First-principles data

With vdW-DF-cx, we obtain for TaNbZn4Tl2 intermetallic (P4/mmm) (1:1 superlattice) an average volume per atom of 16.7 Å³ per atom.
Calculations on HfZrRh2Pd2Ag2 (Pmmm) (2 + 2 superlattice) with SOGGA yield an average volume per atom of 15.6 Å³ per atom.
Calculations on LaCuSi (P63/mmc) with r2SCAN yield an average volume per atom of 21.5 Å³ per atom. As measured, it has a volume of 21.41 Å³/atom (diffraction).
With HSE06, we obtain for Ti4NiPt (P4/nmm) (2 + 2 superlattice) an average volume per atom of 15.1 Å³ per atom.
Calculations on Y2SnGe (yttrium tin germanide) (Amm2) (1:1 superlattice) with MACE-MPA-0 (machine-learned potential) yield an average volume per atom of 25.4 Å³ per atom.
Calculations on aluminium telluride (Al2Te3) (I4_1md) with WC yield an average volume per atom of 34.6 Å³ per atom.
With PBEsol, we obtain for MnCo2Sn intermetallic (P4/mmm) an average volume per atom of 12.9 Å³ per atom. Experiment gives MnCo2Sn (Fm-3m) a volume of 13.57 Å³/atom (diffraction).
Calculations on lutetium monogermanide (LuGe) (Cmcm) with r2SCAN yield an average volume per atom of 21.0 Å³ per atom.